DFT-LDA predicts that Cd2Si2As3I3 (Cm) (remark: doubtful: it includes the strain energy of another functional's geometry) has an E_f of -0.19 eV/atom.
HSE06@PBE predicts that In2GaSb3N6 (Cm) has a calculated band gap Eg of 1.46 eV.
DFT (r2SCAN) gives NaCl (common salt) a volume per atom of 21.8 Å3/atom. In the lab, it shows a volume of 21.99 Å³/atom (293 K, diffraction).
LDA (VWN) gives VSnS4 (P3m1) (under biaxial strain of -2.25% in the (0001) plane) a net magnetization of 0.15 Bohr magnetons per atom.
MACE-MPA-0 (machine-learned potential) predicts that orthorhombic ZnGeN2 (Pna21) (+4.5% biaxial strain in the (001) plane) has an E_strain of 51.33 meV atom⁻¹ and a direction-averaged in-plane stress σip (positive for tension) of 13.91 GPa.
DFT-LDA gives CdI2-type MgI2 (P-3m1) (+2% biaxial strain in the (0001) plane) an electron effective mass of 0.43 m₀.
DFT (PBEsol) gives NaZn2Ge2 (I4/mmm) an E_f of -0.09 eV/atom.
DFT (PBE) gives RuPt3GeSi3 (Pm) an average DOS within approximately ±0.2 eV of the Fermi level of 0.214 states/eV per atom.